## Al2ScBP4 in P3m1, no. 156
DFT-PBE results
density: 2.461 g/cm³
mean distance to the nearest neighbour: 2.252 Å
lattice constant a: 3.743 Å
lattice constant c: 12.99 Å
mean distance from the P site to its first shell of neighbours: 2.317 Å

## rocksalt YSb, at p = 6 GPa
DFT-PBEsol results
volume: 26.5 Å³/atom
experiment: YSb (Fm-3m) at ambient pressure: volume 29.28 Å³/atom (diffraction)

## WCaBa2S6 in I4/m, no. 87, (001) in-plane biaxial strain of -1%
DFT-PBEsol results
remark: doubtful: the gap is so narrow that the bands may be inverted
electron effective mass: 0.39 m_e

## SiO2 in C2, no. 5, at p = 2.5 GPa
PET-OMat-S+D3(BJ) (machine-learned potential) results
volume: 16.3 Å³/atom
experiment: SiO2 (P3221) at ambient pressure: volume 12.57 Å³/atom (diffraction)

## ScGe2SbTe5 in P3m1, no. 156
DFT (LDA) results
formation energy: -0.41 eV/atom

## MnVAs in P4/nmm, no. 129, (100) in-plane biaxial strain of +2.25%
DFT-PBEsol results
lattice constant c: 6.500 Å
experiment: unstrained MnVAs (P4/nmm): a = 3.722, c = 6.483 Å (diffraction)

## RbNaH2O2 in Pm, +2% biaxial strain in the (001) plane
GW (G0W0@PBE) results
theoretical band gap: 5.22 eV

## zincblende MgTe
DFT-PBE results
Poisson's ratio (Hill average): 0.336
longitudinal speed of sound in a polycrystal: 3.722 km/s
transverse speed of sound in a polycrystal: 1.848 km/s
elastic Debye temperature: 189.8 K

## Si
rev-vdW-DF2 results
volume: 20.3 Å³/atom
experiment: volume 20.02 Å³/atom (diffraction)

## NbTa2Si6 in C2/m
DFT (LDA) results
remark: doubtful: it includes the strain energy of another functional's geometry
formation energy: -0.49 eV/atom

## In8Te3Se3S2 in P3m1, +2.4% uniaxial strain along [1-100]
optB88-vdW results
volume: 33.2 Å³/atom

## ordered LiTa0.5Nb0.5O3 in R-3, no. 148
DFT-PBEsol results
theoretical smallest direct gap: 3.023 eV

## AlMgTi6C2 in P4/mmm, no. 123
DFT-r2SCAN results
theoretical band gap: 0.00 eV

## W2NbCN2 in Cm, Cm order with 44% unlike pairs
PET-OMat-S (machine-learned potential) results
volume: 11.3 Å³/atom

## layered perovskite Ti3La2Na2O10, (001) in-plane biaxial strain of +1.5%
DFT-PBEsol results
volume: 12.5 Å³/atom
experiment: unstrained Ti3La2Na2O10 (I4/mmm): volume 12.36 Å³/atom (diffraction)

## AuNaO2 in C2/m, no. 12
DFT-r2SCAN results
theoretical smallest direct gap: 1.925 eV